Calculated properties

We ran LDA on WHfN$_2$ (#187) and found that its lattice parameter a is 2.900 Å, its lattice parameter c is 5.804 Å, its mass per unit volume is 15.34 g/cm^3, its nearest-neighbor distance averaged over all atoms is 2.175 Å and its smallest interatomic separation is 2.132 Å.

We ran rVV10 on W2CrMoO12 (Cm) and found that its lattice parameter a is 7.749 Å, its unit-cell parameter b is 7.346 Å, its lattice parameter c is 7.452 Å, its mass per unit volume is 5.805 g/cm^3, its nearest-neighbor distance averaged over all atoms is 1.750 Å and its β (conventional cell) is 107.4 °.

When Au$_3$PdSr$_2$Ge$_4$ (#21) is calculated with vdW-DF-cx (remark: doubtful: it includes the strain energy of another functional's geometry), the ΔE$_f$ is -0.59 eV/atom.

We ran r2SCAN on a neutral Ti monovacancy in CdTi$_2$ (#139) (27-atom cell) and found that its average DOS within approximately ±0.4 eV of the Fermi level is 0.797 states/eV per atom.

We ran PBEsol on mercury sulfide (HgS) (#186) and found that its lattice parameter a is 4.165 Å, its lattice parameter c is 20.39 Å, its mass per unit volume is 7.565 g/cm^3, its nearest-neighbor distance averaged over all atoms is 2.549 Å and its smallest interatomic separation is 2.549 Å. As measured, HgS (phase not stated) has a density of 8.1 g/cm³ (given as specific gravity).

When the (100) face of Ga$_2$InAs$_3$ (#44) (6.1 Å film) is calculated with PBE+D3(BJ), the calculated band gap is 0.29 eV.

We ran PBE on the (11$\bar{2}$0) face of Si$_2$CGe (#156) (5.1 Å film) and found that its average DOS within approximately ±0.2 eV of the Fermi level is 0.249 states/eV per atom.

When AlGa$_3$P$_3$Sb (#25) is calculated with PBEsol, the hole effective mass (harmonic mean over directions) is 0.187 m_0.

We ran r2SCAN on a (001) slab of scandium monoselenide (ScSe) (about 8 Å thick, with Pb for the outermost Sc) and found that its WF is 3.12 eV.

When neutral interstitial O in Ti$_3$Se$_2$O$_4$ (#5) (27-atom cell, from the pure elements) is calculated with PBE, the ΔE$_f$ is -2.70 eV.

We ran PBEsol on the (11$\bar{2}$0) face of cadmoselite (cadmium selenide) (4.3 Å film) and found that its calculated band gap is 2.15 eV. When bulk CdSe (hexagonal, P63mc) is measured, the band gap is 1.8 eV.

We ran rev-vdW-DF2 on α-GeSe (Pnma) and found that its calculated largest gap near E$_F$ is 0.628 eV and its calculated gap between the highest occupied and lowest unoccupied levels is 0.628 eV. In the lab, GeSe (Pnma) shows a band gap of 1.2 eV (optical).

When Si2GeO6 (C222) is calculated with PBE (remark: doubtful: it includes the strain energy of another functional's geometry), the E$_{mix}$ (ref. SiO$_2$ and GeO$_2$, both P6222) is 3.024 meV per atom.

When Co$_3$Mn$_3$Ge$_2$ (#38) is calculated with PBE, the ΔE$_f$ is -0.07 eV/atom.

We ran r2SCAN on the (010) surface of Fe3CoPdNi (Cm) (7.2 Å film) and found that its average DOS within approximately ±0.2 eV of the Fermi level is 0.758 states/eV per atom, its spin polarization around the Fermi energy is -63.31 % and its maximum site-projected spin moment is 3.159 Bohr magnetons.

We ran PBEsol on a 2D sheet of W$_2$MoTe$_6$ and found that its IP is 4.82 eV.

When neutral interstitial N in Hf$_2$CN (#166) (28-atom cell) is calculated with PBE, the average DOS within approximately ±0.4 eV of the Fermi level is 0.205 states/eV per atom.

When the (110) surface of LaB5C (P4mm) (14.7 Å film) is calculated with optB88-vdW (remark: doubtful: it includes the strain energy of another functional's geometry), the γ$_{surf}$ is 2.12 J/m2.

We ran PBE on the (11-20) surface of In2CuIrSn2 (R-3m) (6.7 Å film) and found that its WF is 4.36 eV.

We ran PBEsol on the (11$\bar{2}$0) face of AlGa$_2$P$_2$As (#156) (7.8 Å film) and found that its γ$_{surf}$ is 0.82 J/m2.

We ran PBE on ordered In$_{0.75}$Al$_{0.25}$Te (#63) (remark: doubtful: the gap is so narrow that the bands may be inverted) and found that its electron band mass is 0.56 m_0.

When the (10$\bar{1}$0) face of NiAs-type nickel(II) sulfide (9.0 Å film) is calculated with PBE, the WF is 5.37 eV.

When a neutral Li monovacancy in ferroelectric lithium niobate (40-atom cell, from the pure elements) is calculated with AM05 (remark: doubtful: it includes the strain energy of another functional's geometry), the ΔE$_f$ is 5.17 eV.

We ran PBE on a neutral Ga vacancy (site 2 of 2) in ScAlGa2N4 (R3m) (under +0.8% of biaxial strain in the (0001) plane, 32-atom cell) and found that its average outward displacement of the defect's nearest neighbors is 0.112 Å and its largest displacement of a host atom is 0.122 Å.